DFT results

formula  space group  case  functional  remark  theoretical band gap [eV]  measured
Bi2TaNbO8  C2  -  PBEsol  -  2.67  -
Sr3Sc2Cu2O5S2  I4/mmm, #139  same cell size and shape as Sr3Sc2Cu2O5Se2  HSE06  -  2.72  Sr3Sc2Cu2O5S2 (I4/mmm): band gap 3.14 eV (undoped)
Ta2NbAsP2  Amm2, #38  -  HSE12s  -  0.00  -
MgGeSe2  P-3m1  -  HSE06  -  1.37  -
LaLiO2  R-3m, #166  -  HSE06  -  4.55  -
SnSi5  P3m1, #156  +3% (0001) biaxial strain, out-of-plane dimension fixed  B3PW91  -  1.23  -
SrSe2  C2/c, #15  -  OFR2  -  0.59  -
NaMgSb  P4/nmm, #129  -  HSE12  -  1.79  -
HfSSe  P3m1  -  HSE06+D3(BJ)  -  1.06  -
Ni2In-type Mg2Si  -  -  PBEsol+D3  -  0.00  Mg2Si (antifluorite, Fm-3m): band gap 0.77 eV (0 K, indirect)
GaAl2Sb3  I-4m2  -  DD-PBE0  -  1.00  -
HfTi3Zr4N2  Fmmm, #69  -  HSE06  -  0.00  -
CsRbIBr  Imm2  -  HSE06  -  4.69  -
Ga5P4Sb  I-4m2, #119  -  r2SCAN0  -  2.31  -
ScAlCO  P6_3mc, #186  uniaxial [1-100] strain of +0.8%  DD-RSH-CAM  -  2.42  -
Ti2CdN  Cmcm, #63  same cell size and shape as Zr2CdN  PBEsol  -  0.00  -
Sr2MgCrO6  I4/m  -  HSE06  doubtful  1.45  -
InGa5P4As2  P3m1  on the lattice of InAl5P4As2  PBEsol  -  0.32  -
IrO2  P4_2/mnm, #136  -3.6% (110) biaxial strain, out-of-plane dimension fixed  r2SCAN  -  0.00  unstrained IrO2 (rutile, P42/mnm): band gap 0 eV (metallic, no gap)
CsKRb2Mg4P4  I4mm, #107  -  evGW@r2SCAN  -  2.92  -
Ca3CoC4  C2/m  +1% biaxial strain in the (100) plane  vdW-DF-cx  -  0.00  -
bromargyrite (AgBr)  -  -  HSE06  -  1.85  band gap 2.5 eV (powder, UV-vis diffuse reflectance)
Zn2AlBiO6  R3, #146  -  MS-PBEl  -  1.03  -
Cs2KOI  P4/mmm, #123  -  TM  -  0.30  -